Within B3LYP, Ga5Dy3O12 (space group Ia-3d) is found to have a lattice constant a of 12.385 Å. Measurements on Ga5Dy3O12 (Ia-3d) find a = 12.306 Å (300 K, diffraction).
antifluorite Be2B (space group Fm-3m) was studied in r²SCAN+rVV10, where its volume equals 8.0 Å³ per atom. In the lab, it shows a volume of 8.49 Å³/atom (diffraction).
CoLaGe3 (space group I4mm) was studied in DFT (r2SCAN), where its formation energy equals -0.57 eV per atom.
Be3Al2Si6O18 (space group P6/mcc) was studied in revTPSS, where its lattice constant a equals 9.263 Å and its lattice constant c equals 9.276 Å. Experimentally, it has a = 9.21, c = 9.2 Å (beryl).
Within rVV10, HfPtSn (space group F-43m) is found to have a calculated least direct gap of 1.80 eV.
NbCuK2S4 (space group Fddd) was studied in DFT (PBEsol), where its formation energy equals -1.06 eV per atom.
cubic Laves phase Ir2Sc was studied in PBE+D3, where its formation energy equals -0.73 eV per atom. Experimentally, Ir2Sc (Fd-3m) has a formation enthalpy of -199 kJ/mol (by direct synthesis calorimetry).
Within r²SCANh, zinc-blende GaN (space group F-43m) is found to have a volume of 11.3 Å³ per atom. As measured, GaN (P63mc) has a volume of 11.52 Å³/atom (diffraction).
half-Heusler SnPtMn (space group F-43m) was studied in DFT (PBE), where its lattice constant a equals 6.216 Å. In the lab, it shows a = 6.25 Å (cubic half-Heusler, 300 K, powder XRD).
AlHfAu2 (space group Fm-3m) was studied in r²SCAN+D3, where its formation energy equals -0.53 eV per atom.
Within RPA, PdZr (space group Cmcm) (on the r2SCAN structure) (remark: from hcp Zr) is found to have a formation energy of -0.68 eV per atom. When PdZr (Cm) is measured, the formation enthalpy is -122.6 kJ/mol (high-temperature mixing calorimetry at 1400 K).
tetragonal Mo5Si3 (space group I4/mcm) was studied in RPBE, where its lattice constant a equals 9.726 Å and its lattice constant c equals 4.940 Å. Experiment gives it a = 9.59, c = 4.87 Å (D8m).
Within HSE06+D3, orthorhombic GaLaO3 is found to have a static dielectric constant of 23.9. Experiment gives it a static permittivity of 25 (perovskite, 298 K).
post-perovskite PtCaO3 was studied in BEEF-vdW, where its isotropic shear modulus equals 67.0 GPa, its isotropic Young's modulus equals 173 GPa, its isotropic Poisson's ratio equals 0.289, its elastic constant C11 equals 307 GPa, its elastic constant C12 equals 76.5 GPa and its elastic constant C13 equals 47.6 GPa.
AlB2-type TaB2 was studied in vdW-DF-cx, where its elastic constant C33 equals 456 GPa, its elastic constant C44 equals 219 GPa and its elastic constant C66 equals 231 GPa.
hexagonal CrH was studied in LAK, where its isotropic shear modulus equals 84.1 GPa, its isotropic Young's modulus equals 177 GPa, its isotropic Poisson's ratio equals 0.0525, its elastic constant C11 equals 173 GPa, its elastic constant C12 equals -2.7 GPa and its elastic constant C13 equals 23.5 GPa.
rock-salt PbTe (space group Fm-3m) was studied in DFT-LDA, where its isotropic shear modulus equals 29.4 GPa, its isotropic Young's modulus equals 73.5 GPa, its isotropic Poisson's ratio equals 0.249, its elastic constant C11 equals 138 GPa, its elastic constant C12 equals 4.5 GPa and its elastic constant C13 equals 4.5 GPa. Experiment gives it a shear modulus of 21.1 GPa (300 K, from measured sound speeds, ultrasonic pulse-echo), a Young's modulus of 56.9 GPa, a Poisson's ratio of 0.256 (isotropic average of measured elastic constants), a C11 of 107.2 GPa (302 K, ultrasonic pulse-echo) and a C12 of 7.7 GPa (single crystal, 298 K, adiabatic).
hcp Zn was studied in B3LYP (remark: without LO-TO splitting), where its highest zone-center phonon equals 88 cm⁻¹. In experiments on it, the highest zone-centre phonon is 4.57 THz, or 152 cm⁻¹ (hcp, 80 K, Γ3+ mode).
Within hybrid DFT (HSE06), cubic BAs (space group F-43m) is found to have a lattice constant a of 4.772 Å. In the lab, it shows a = 4.777 Å (cubic, 298 K).
beta-GaS was studied in rVV10, where its calculated band gap equals 1.14 eV. Experiment gives it a band gap of 2.5 eV.
Within B3LYP, cassiterite (SnO2) (on the r2SCAN structure) is found to have a calculated least direct gap of 3.08 eV. In the lab, it shows a band gap of 3.6 eV (300 K, optical).
Mo2Bi2O9 (space group P2_1/c) was studied in r²SCAN+D4, where its lattice constant a equals 11.850 Å, its lattice constant b equals 10.831 Å, its lattice constant c equals 16.798 Å and its cell angle β equals 134.50 degrees.
ZnSb2O6 (space group P42/mnm) was studied in r²SCANh, where its formation energy equals -1.61 eV per atom.
Nd2Te3 (space group Pnma) was studied in RPBE (remark: 4f levels left out), where its calculated band gap equals 0.10 eV. In the lab, Nd2Te3 (phase not stated) shows a band gap of 0.8 eV.
wolframite-type MoMgO4 was studied in HSEsol, where its volume equals 10.6 Å³ per atom. Experiment gives MoMgO4 (C2/m) a volume of 13.23 Å³/atom (293 K, diffraction).
Within MS2, delta′-Al3Li (space group Pm-3m) is found to have a lattice constant a of 3.989 Å. Experiment gives Al3Li (Pm-3m) a = 4.01 Å (δ' (L1_2), precipitate in Al-Li alloys).
Ru2USi2 (space group I4/mmm) was studied in rev-vdW-DF2, where its spin moment of U equals 1.77 μB. In the lab, it shows an ordered moment of 0.03 μB (for U, low temperature ordered moment).
B2 CoTi was studied in r²SCAN+D3, where its lattice constant a equals 2.969 Å. Experiment gives it a = 2.992 Å (X-ray diffraction).
Within DFT (r2SCAN), gamma-CuI (space group F-43m) (on the r2SCAN+D4 structure) is found to have an electronic permittivity of 5.74. In experiments on it, the electronic permittivity is 5.5 (zincblende).
Bi4Ge3O12 (space group I-43d) (on the r2SCAN structure) was studied in evGW0, where its calculated band gap equals 5.83 eV. Experiment gives Bi4Ge3O12 (I-43d) a band gap of 4.1 eV (eulytite, 298 K, approximate value).
CeSi (space group Pnma) was studied in AM05, where its formation energy equals -0.65 eV per atom.
Within r²SCAN+D4, MnCoNiLi3O6 (space group C2) (remark: without LO-TO splitting) is found to have a highest zone-center phonon of 614 cm⁻¹.